Simulation summary

With HSE12s, we obtain for L12 Al₃Ti (-0.5% uniaxial strain along [110]) a lowest ω_opt(Γ) (< 0 if imaginary) of 271.8 cm-1.
With rVV10, we obtain for O₄S₂Ti₃ (space group C2/m) a K_0 of 49 GPa.
With MACE-MPA-0+D3(BJ) (machine-learned potential), we obtain for KFeO3 (space group R3) an isotropic shear modulus μ (Hill approximation) of 26.04 GPa, a VRH Young's modulus of 66.79 GPa, a VRH Poisson's ratio of 0.282, a polycrystalline longitudinal sound velocity of 5.080 km s⁻¹, a S-wave velocity of the polycrystalline material of 2.798 km s⁻¹ and an elastic Debye temperature θ_D of 382.8 K.
With SevenNet-l3i5 (machine-learned potential), we obtain for Cu₃Ga₄Ti (space group P4/mmm) an isotropic shear modulus μ (Hill approximation) of 19.23 GPa, a VRH Young's modulus of 54.54 GPa, a c11 of 132.7 GPa, a c12 of 103.3 GPa, a c13 of 95.35 GPa and a c33 of 142.2 GPa.
Calculations on Ta6Nb (space group R-3) with BEEF-vdW yield an electronic DOS in a window of about ±0.2 eV centered on the Fermi energy of 1.445 states/eV per atom.
With SCAN+rVV10, we obtain for Ca₄Ni (space group Pm3̄m) a volume of 34 Å^3/atom.
Calculations on ZnGe (space group C2/m) with DFT (LDA) yield an E_form of 0.2 eV atom⁻¹.
Calculations on MnS₂ (space group R3̄m) with rVV10 yield a lowest ω_opt(Γ) (< 0 if imaginary) of 239.7 cm-1.
With DFT-HSE06, we obtain for Na2H2ClF3 (space group Pm) (+1.5% biaxial strain in the (001) plane) a volume of 15 Å^3/atom.
With DFT-HSE06, we obtain for Mn₃Sn (space group P4mm) (remark: doubtful) a calculated electronic band gap of 0.0 eV. Measurements on Mn3Sn (P63/mmc) find a band gap of 0 eV (a metal, no gap).
Calculations on FeV₂Zn₅ (space group C222) with DFT-r2SCAN yield a density of 7.495 g cm⁻³, a lattice constant b of 5.994 Å and a cell length c of 5.979 Å.
Calculations on Mg4ZnSe5 (space group I4/m) with WC yield a conduction-band effective mass of 0.29 m_e.
Calculations on La₃LuO₆ (space group P3m1) (at 10 GPa) with DFT-HSE06 yield a volume of 14 Å^3/atom.
Calculations on PbSe₃Te₂Zn₄ (space group R3m) with N12 yield a volume of 27 Å^3/atom.
With PET-OMAD-S (machine-learned potential), we obtain for RhBiS (space group P213) a volume of 19 Å^3/atom.
With optB88-vdW, we obtain for CdP₂Rb₄ (space group R3̄m) a hole eff. mass (directional harmonic avg.) of 1.860 m_e.
Calculations on SeTi (space group P4/mmm) with DFT-r2SCAN yield a volume of 16 Å^3/atom. Experiment gives SeTi (P63/mmc) a volume of 17.06 Å³/atom (diffraction).
With DFT-r2SCAN, we obtain for AsCdSbSn (space group R3m) (+4.5% uniaxial strain along [0001]) (remark: without LO-TO splitting) a highest-frequency Γ mode without LO–TO splitting of 218 cm-1.
Calculations on Ba4AsBr5 (space group Immm) with optB86b-vdW (remark: doubtful: it includes the strain energy of another functional's geometry) yield an E_form of -2.2 eV atom⁻¹.
Calculations on AlF₈In₂Y (space group P1̄) with DFT-r2SCAN (remark: doubtful) yield a hole eff. mass (directional harmonic avg.) of 1.097 m_e.
Calculations on Cd₂H₈PdPt (space group C2/m) (on the lattice of Ca2PdPtH8) with DFT-HSE06 yield a calculated electronic band gap of 2.1 eV.
Calculations on BNiTa (space group Cmcm) with DFT-r2SCAN yield a calculated electronic band gap of 0.0 eV.
Calculations on AsLaPRh₂ (space group I4mm) with SevenNet-0 (machine-learned potential) (remark: doubtful: it relaxed to a cell whose proportions differ from the given one's by over 8%) yield a c44 of 15.86 GPa, a VRH Poisson's ratio of 0.411, a polycrystalline longitudinal sound velocity of 4.021 km s⁻¹, a S-wave velocity of the polycrystalline material of 1.562 km s⁻¹ and an elastic Debye temperature θ_D of 200.1 K.
With DFT-PBEsol, we obtain for Mg₃Nb₂O₈ (space group C2/m) (-1.5% uniaxial strain along [001]) a calculated electronic band gap of 4.4 eV.
Calculations on Rh3Zn (space group P4/mmm) with DFT-HSE06 yield an E_form of -0.2 eV atom⁻¹.
With HSE12s, we obtain for AgK₂NaO₂ (space group I4/mmm) a calculated electronic band gap of 2.6 eV.
With WC, we obtain for Ge an electronic DOS in a window of about ±0.2 eV centered on the Fermi energy of 0.021 states/eV per atom.
With PET-MAD-S 1.6 (machine-learned potential), we obtain for FeB-type HfSi (+3.38% shear strain between [010] and [100]) a lowest ω_opt(Γ) (< 0 if imaginary) of 106.9 cm-1.
With optPBE-vdW, we obtain for Br₆Cu₂Te (space group R3̄) (+2.4% uniaxial strain along [1-100]) a calculated electronic band gap of 1.1 eV.
With DFT-HSE06, we obtain for As₃Be₂PSn₂ (space group C2) (+1.5% biaxial strain in the (001) plane) a calculated electronic band gap of 1.3 eV.
Calculations on IrCuAl4 (space group I422) with DFT (LDA) yield a calculated electronic band gap of 0.0 eV.
With DFT-PBEsol, we obtain for CsY2TlSe4 (space group P-6m2) (+1% uniaxial strain along [0001], other dimensions held) an ε(0) of 16.